Calculated properties

According to rev-vdW-DF2, Fe<sub>2</sub>ClI<sub>5</sub> in Amm2, orthorhombic has a calculated energy band gap of 0.00 eV.
According to DFT-HSE06, SrInAgSSe<sub>2</sub> in Cmcm, orthorhombic (remark: doubtful: it includes the strain energy of another functional's geometry) has an E<sub>f</sub> of -0.98 eV atom⁻¹.
According to DFT-r2SCAN, Pb<sub>5</sub>Si<sub>4</sub>C<sub>3</sub> in Pm, monoclinic (P = 0.5 GPa) has a lattice constant a of 7.313 angstrom, a unit-cell parameter b of 3.921 angstrom, a lattice parameter c of 9.604 angstrom, a ρ of 7.147 g/cm³, a mean NN distance of 2.101 angstrom and a d<sub>min</sub>(C–first shell) of 1.352 angstrom.
According to revPBE0, In<sub>5</sub>P<sub>2</sub>As<sub>3</sub> in I-4m2, tetragonal (remark: doubtful: the k-mesh, or the interpolation on it, may be too coarse) has a calculated minimum vertical band gap of 1.246 eV. As measured, In5P2As3 (alloy, F-43m) has a band gap of 0.79 eV (film, 77 K, photoluminescence).
At the MACE-MPA-0 (machine-learned potential) level, AgZn<sub>5</sub> in Cmmm, orthorhombic shows a volume per atom of 15.2 Å³ per atom.
At the DFT-HSE06 level, CsKMgPb in Ama2, orthorhombic (remark: doubtful: it includes the strain energy of another functional's geometry) shows a relative total energy (P21/m phase taken as zero) of 8.69 meV/atom.
According to DFT-PBEsol, Lu<sub>2</sub>S<sub>2</sub>Te in Immm, orthorhombic (at the lattice parameters of Y<sub>2</sub>S<sub>2</sub>Te) has a calculated minimum vertical band gap of 2.111 eV.
According to DFT-PBEsol, K3BP2 in C2/c has an incompressibility of 20 GPa.
At the PET-MAD-S 1.6 (machine-learned potential) level, MgCdZnHgTe<sub>4</sub> in Pmm2, orthorhombic (ε_[010] = +2%, uniaxial) shows a volume per atom of 33.4 Å³ per atom.
At the PBEsol+DMFT level, Fe<sub>2</sub>Ga<sub>3</sub> in P-3m1, trigonal shows a maximum PM-phase persistent d-shell moment of 1.132 Bohr magnetons, a largest instantaneous d-shell moment m<sub>inst</sub> of 1.994 Bohr magnetons and a mass enhancement m*/m of 2.622.
According to DFT-PBEsol, TaNbRu2Co2 in Imm2 has a density of states within about 0.2 eV of the Fermi energy of 1.337 states/eV per atom.
At the PET-MAD-S 1.6 (machine-learned potential) level, Sn<sub>5</sub>STe<sub>4</sub> in C2/m, monoclinic (remark: without LO-TO splitting) shows a highest phonon wavenumber at q = 0 (without LO–TO splitting) of 131 cm-1.
According to DFT-PBEsol, Ba<sub>2</sub>OsBiO<sub>6</sub> in R-3, rhombohedral has an E<sub>f</sub> of -1.93 eV atom⁻¹.
At the SevenNet-l3i5 (machine-learned potential) level, PbSiO4 in F-43m (on the lattice of SnSiO4) shows a lowest zone-centre optic mode frequency (negative when imaginary) of -230.4 cm-1.
According to DFT-PBEsol, LaCo<sub>4</sub>B in P6/mmm, hexagonal (nonmagnetic calculation) has a calculated energy band gap of 0.00 eV.
At the DFT-r2SCAN level, BaSc<sub>2</sub>B<sub>2</sub>O<sub>7</sub> in Cmcm, orthorhombic shows an E<sub>f</sub> of -3.24 eV atom⁻¹.
At the DFT-HSE06 level, MnFeCo6 in Cmmm shows a calculated energy band gap of 0.00 eV.
According to DFT-r2SCAN, HgAl<sub>4</sub>P<sub>4</sub>Te in R3m, rhombohedral has a volume per atom of 22.8 Å³ per atom.
At the DFT-HSE06 level, Be2Zn3S5 in R3m (-1.2% uniaxial strain along [0001]) shows a calculated minimum vertical band gap of 4.072 eV.
At the DD-r2SCANH level, alpha-KrF<sub>2</sub> in I4/mmm, tetragonal shows a calculated minimum vertical band gap of 8.582 eV.
At the DFT-PBEsol level, Fe<sub>4</sub>Pt<sub>5</sub>Ni in P4/mmm, tetragonal shows a net magnetic moment μ of 1.36 μB/atom.
At the HSE06+D3(BJ) level, C<sub>8</sub>H<sub>6</sub>BrN<sub>3</sub>O<sub>2</sub> in P-1, triclinic (under biaxial strain of +2.4% in the (001) plane) shows a calculated minimum vertical band gap of 3.996 eV.
At the SG4 level, HfTa2C in Cmmm shows a density of states within about 0.2 eV of the Fermi energy of 0.476 states/eV per atom and an average electron speed at the Fermi level of 3.978 10⁵ m/s.
At the r2SCAN+rVV10 level, C<sub>6</sub>H<sub>8</sub>N<sub>3</sub>O<sub>5</sub>Re in P-1, triclinic (P = 6 GPa) shows a volume per atom of 8.2 Å³ per atom. Experimentally, C6H8N3O5Re (P-1) at ambient pressure has a volume of 10.56 Å³/atom (292 K, diffraction).